At the DFT-PBE level, monoclinic Hf2Nb4B2C3 (space group C2) shows a theoretical density of 9.053 g/cc, a nearest-neighbor distance averaged over all atoms of 2.209 Å, a unit-cell edge length a of 5.660 Å, a b-axis lattice constant of 9.669 Å, a cell length c of 5.605 Å and a conventional unit cell angle β of 109.9 degrees. According to DFT-PBE, a (001) slab of orthorhombic CsCNO (space group Pnma) (11.2 Å film) (remark: doubtful: it includes the strain energy of another functional's geometry) has a specific surface energy of 0.09 J/m². According to DFT (r2SCAN), tetragonal Ti-V-Mn-Fe compound TiVMnFe (space group P4mm) has an average DOS within approximately ±0.4 eV of the Fermi level of 0.343 states/eV per atom. According to DFT (LDA), a (11-20) slab of trigonal GaInSb2 (gallium indium antimonide) (space group P3m1) (8.8 Å film) has an electron affinity χ of 4.07 eV. At the DFT-PBE level, a two-dimensional structure of In2GaSe3 (indium gallium selenide) shows an electron affinity χ of 3.91 eV. At the HSE06@PBE level, a (010) slab of orthorhombic GeSi7 (space group Cmm2) (14.2 Å film, hydrogen-capped) shows a calculated lowest direct bandgap of 1.335 eV. At the DFT (LDA) level, monoclinic RhAsSe3 (space group C2/m) shows an enthalpy of formation of -0.26 eV/atom. At the SevenNet-l3i5 (machine-learned potential) level, a neutral Sn-on-Si antisite (site 4 of 4) in SnSi4Ge5 (space group Cm) (30-atom cell, from the pure elements) shows a formation enthalpy of 0.12 eV. At the DFT (LDA) level, a (100) slab of monoclinic SiGeO4 (space group P21) (4.4 Å film) shows an electron affinity χ of 4.63 eV. According to PBE+D3(BJ), HfVS4 (space group P2/c) has an enthalpy of formation of -1.26 eV/atom. At the DFT-PBE level, a (010) slab of monoclinic LaLuO3 (lanthanum lutetium oxide) (space group P21/m) (5.6 Å film) shows an electron affinity χ of 1.44 eV. According to DFT-PBEsol, monoclinic CuZnS4 (copper zinc sulfide) (space group P21/c) (remark: doubtful: it includes the strain energy of another functional's geometry) has an enthalpy of formation of -0.36 eV/atom. According to AM05, the point defect Bi_{i}^{×} in zinc blende GaBi (32-atom cell, Ga-rich) (remark: doubtful: it includes the strain energy of another functional's geometry) has a formation enthalpy of 1.87 eV. Experiment gives FeBr2 (P-3m1) a saturation moment per atom of 1.416 μB (in a saturating field, 4.2 K, magnetization above the metamagnetic transition at 3.15 T). At the r2SCAN+rVV10 level, CdI2-type FeBr2 (space group P-3m1) shows a magnetic moment of 1.33 μB/atom. According to PBE0@PBE, triclinic CdZn5Te6 (cadmium zinc telluride) (space group P1) has a calculated widest gap in the density of states around E_F of 2.568 eV and a calculated HOMO-LUMO energy gap ΔE_HL of 2.568 eV. At the HSE06@PBE level, a two-dimensional structure of monoclinic Sb2S3 (space group C2/m) (2 layers) shows an electron affinity χ of 4.59 eV. At the DFT (r2SCAN) level, the point defect Fe_{i}^{×} in cubic Sr2FeH6 (strontium iron hydride) (space group Fm-3m) (36-atom cell) (remark: doubtful: the moment doesn't fit the electron count, so bands are partly filled on this k-mesh) shows a net spin magnetisation per cell of 2.519 Bohr magnetons and a maximum local spin moment of 2.047 Bohr magnetons. At the DFT (r2SCAN) level, fluorite-type LuH2 (space group Fm-3m) shows an average DOS within approximately ±0.4 eV of the Fermi level of 0.182 states/eV per atom. At the SevenNet-l3i5 (machine-learned potential) level, the point defect Mg_{La} in rhombohedral Ba2LaSbO6 (space group R-3) (1 in 4) shows a substitution energy of 3.95 eV. At the DFT-PBEsol level, a two-dimensional structure of H2Al2S3O (remark: doubtful) shows an IP of 4.89 eV. At the PET-MAD-S 1.6 (machine-learned potential) level, PtPdAuIn (space group Pmm2) shows a Hill-averaged shear modulus G_H of 45.56 GPa, a Hill-averaged Young's modulus of 123.2 GPa, a ν_H of 0.352, a speed of sound (longitudinal, polycrystalline) of 3.642 km/s, a v_t (polycrystal) of 1.740 km/s and a θ_D from the mean sound velocity of 226.9 K. According to DFT (r2SCAN), R8 Ge has a unit-cell edge length a of 9.888 Å and a cell length c of 5.913 Å. According to PBE+D4, the point defect In_{S}^{×} (site 1 of 2) in trigonal In4TeSeS2 (space group P3m1) (32-atom cell) has a calculated HOMO-LUMO energy gap ΔE_HL of 0.000 eV. At the DFT-PBE level, a (001) slab of monoclinic Ni2GeSi (space group P21) (13.7 Å film) (remark: doubtful: it includes the strain energy of another functional's geometry) shows a specific surface energy of 0.53 J/m². According to DFT (LDA), the point defect Si_{P} (site 3 of 3) in orthorhombic Ga3BP3Sb (space group Pmm2) (1 in 12) has an average DOS within approximately ±0.4 eV of the Fermi level of 0.084 states/eV per atom. According to PBE+D3(BJ), a neutral N interstitial in Ga2NAs (space group P-4m2) (32-atom cell) (remark: doubtful) has a net spin magnetisation per cell of 0.925 Bohr magnetons. At the DFT (r2SCAN) level, a (11-20) slab of trigonal NbMoCN (space group P3m1) (5.9 Å film) (remark: doubtful: it includes the strain energy of another functional's geometry) shows a specific surface energy of 2.39 J/m². According to r2SCAN+rVV10, trigonal NbSn3S8 (niobium tin sulfide) (space group P-3m1) (remark: doubtful: it includes the strain energy of another functional's geometry) has an enthalpy of formation of -0.68 eV/atom. According to PBE+D3(BJ), a sheet of ε-InSe (space group P-6m2) (2 layers) has a conduction-band effective mass of 0.15 mₑ. At the DFT-PBE level, a (110) slab of L10 NiFe (8.9 Å film) shows an average DOS within approximately ±0.2 eV of the Fermi level of 0.936 states/eV per atom and a maximum local spin moment of 2.970 Bohr magnetons. According to DFT-PBE, monoclinic AuAlC2N4 (space group C2/m) has a conduction-band effective mass of 0.73 mₑ. According to DFT-PBEsol, the (111) surface of Ag3Zn (space group Pm-3m) (11.5 Å film) has an E_vac − E_F of 4.58 eV.